Calculated properties

At the OFR2 level, BaPtZn (space group P63/mmc, no. 194) (uniaxially strained by +2% along [11-20], zero transverse strain) shows a calculated bandgap of 0.0 eV. At the HSE06 level, YScN2 (space group Pmmn) shows a calculated bandgap of 1.0 eV. According to HSE06, Sn3Se4Te2 (space group P-3m1, no. 164) (same cell size and shape as Pt3Se4Te2) has a calculated bandgap of 0.0 eV. According to HSE06, tetragonal VIr (strained +1.8% in shear between [110] and [001]) has a calculated bandgap of 0.0 eV. According to DD-r2SCANH, BaSrCaMoO6 (space group F-43m) has a calculated bandgap of 4.2 eV. According to r2SCAN-L, ordered Sn0.25Ge0.75 (space group P-4m2, no. 115) (strained +2.25% in shear between [110] and [001]) has a calculated bandgap of 0.0 eV. At the HISS level, ordered AgBiSe0.5Te1.5 (space group C2/m, no. 12) shows a calculated bandgap of 0.7 eV. At the PBEsol level, Ru2Si3 (space group P63/mmc) shows a calculated bandgap of 0.0 eV. In the lab, Ru2Si3 (low-temperature, Pbcn) shows a band gap of 0.7 eV (thermal gap, approximate). According to SCAN, ordered MgS0.2Se0.2Te0.6 (space group R3m, no. 160) (uniaxially strained by +1.6% along [0001], zero transverse strain) has a calculated bandgap of 2.1 eV. At the B3LYP level, Cu2SiSe3 (space group Cmc21, no. 36) shows a calculated bandgap of 1.8 eV. At the LAK level, SrRuSn3 (space group I4mm, no. 107) shows a calculated bandgap of 0.0 eV. At the sX-LDA level, CdSiBi2 (space group I-42d, no. 122) (+1% uniaxial strain parallel to [100]) shows a calculated bandgap of 0.0 eV. At the LDA level, Bi2Ga2AlSb5 (space group R3m) (on the lattice of In2Ga2AlSb5) shows a calculated bandgap of 0.0 eV. At the HLE17 level, Ga2AlP2Bi (space group I-4m2) (on the lattice of Ga2AlP2Sb) shows a calculated bandgap of 0.2 eV. At the SCAN level, MnW3V8 (space group P-4m2, no. 115) shows a calculated bandgap of 0.0 eV. At the HSE06 level, ordered RuTa0.5Nb0.5N2 (space group P3m1, no. 156) shows a calculated bandgap of 0.0 eV. According to HSE06, AlIn3N2PAs (space group P1, no. 1) has a calculated bandgap of 0.9 eV. According to DSH, ordered In0.5Ga0.5S0.5Te0.5 (space group Pm, no. 6) (+2% biaxial strain in (001), no Poisson relaxation) has a calculated bandgap of 1.6 eV. At the DD-r2SCANH level, SrPbHf2S6 (space group Imm2, no. 44) shows a calculated bandgap of 2.1 eV. According to rev-vdW-DF2, CaMn2As2 (space group P-3m1, no. 164) (remark: not the ground state) has a calculated bandgap of 0.0 eV. According to GW (G0W0 from HSE06), Mg3InAlS6 (space group R3m, no. 160) has a calculated bandgap of 2.0 eV. According to optB88-vdW, Ag2AlBS4 (space group I-4, no. 82) (+1.5% isotropic strain within the (001) plane) has a calculated bandgap of 2.0 eV. According to HSE06, ordered GeS1.5Se0.5 (space group Pm, no. 6) has a calculated bandgap of 0.8 eV. According to HLE16, NaCdPO4 (space group I-4, no. 82) (-1.5% isotropic strain within the (100) plane) has a calculated bandgap of 5.0 eV. At the HSE12s level, Ta2Ni (space group I4/mmm) shows a calculated bandgap of 0.0 eV. In the lab, Ta2Ni (C16, I4/mcm) shows a band gap of 0 eV (a metal, no gap). According to RS-DDH, vacancy-ordered double perovskite Rb2SnCl6 has a calculated bandgap of 5.5 eV. Measurements on Rb2SnCl6 (Fm-3m) find an optical gap of 4.42 eV (powder, diffuse reflectance). At the PBEsol level, ordered ZnS0.5Se0.5 (space group I-42d, no. 122) (-1% isotropic strain within the (110) plane) shows a calculated bandgap of 1.6 eV. According to PBEsol0, BaSr4N2Se2 (space group C2/m) (on the lattice of BaSr4N2S2) has a calculated bandgap of 2.3 eV. At the HSE06 level, V6NiPt (space group Pm-3) (on the lattice of Ta6NiPt) shows a calculated bandgap of 0.0 eV. At the HSE06 level, Cs3AuF6 (space group P-1, no. 2) (P = 4 GPa) shows a calculated bandgap of 3.4 eV. At the MGGAC level, scheelite-type CaMoO4 (-1% isotropic strain within the (001) plane) shows a calculated bandgap of 4.0 eV. Measurements on unstrained CaMoO4 (tetragonal scheelite, I41/a) find a band gap of 4.5 eV (single crystal, optical absorption). According to r2SCAN, stannite Cu2CdSiTe4 has a calculated bandgap of 0.7 eV.